First-principles data

At the HSE level, tetragonal Ac2AlTiO6 in I4/mmm, No. 139 shows a calculated energy gap of 2.0 eV. According to r2SCAN+D4, 3R-NbSe2 in R3m has a volume of 23 Å³/atom. Experiment gives it a volume of 21.62 Å³/atom (diffraction). At the HSE level, tetragonal Na3SbS4 in P-421c shows a calculated minimum direct band gap of 3.12 eV. According to r²SCAN, rhombohedral Ni3In2Se2 in R-3m, No. 166 has a bulk modulus B of 80 GPa.